Computed values

ordered TiSi0.5Ge0.5, (010)-oriented slab, thickness t ≈ 7 Å (ordered-cell indices), Pd substitution at the outermost Ge sites; PBEsol; average nearest-neighbor distance 2.535 Å; thickness excluding van der Waals radii 6.067 Å; distance from a substituent to the closest unsubstituted atom of the slab 2.493 Å
W2Co2BP (space group Pmn21); MACE-MPA-0 (machine-learned potential); formation energy -0.5 eV per atom
rock-salt indium nitride(110) surface, 6.6 Å slab; PBEsol; E_surf 1.6 J/m²
B1 thorium monoarsenide; PBEsol; DOS within ~0.4 eV of EF 0.571 states/eV per atom
RhF3 (space group R-3c); BLYP; calculated direct gap Eg,dir 1.110 eV
PdSn4 (space group Ccce); PET-OMat-S (machine-learned potential); volume per atom 25 A^3/atom [observed: volume 23.55 Å³/atom (diffraction)]
ordered Sc0.5In0.5N(010) surface (space group C2/m), 8.1 Å slab; r²SCAN; E_surf 2.4 J/m²
AlNbCo6 (space group P4/mmm), neutral Al vacancy, 32-atom cell; LDA (remark: doubtful); DOS within ~0.4 eV of EF 1.476 states/eV per atom; near-EF spin polarization -16.99 %; total spin magnetic moment of the cell 8.363 μ_B; largest local spin magnetic moment μ_spin 0.837 μ_B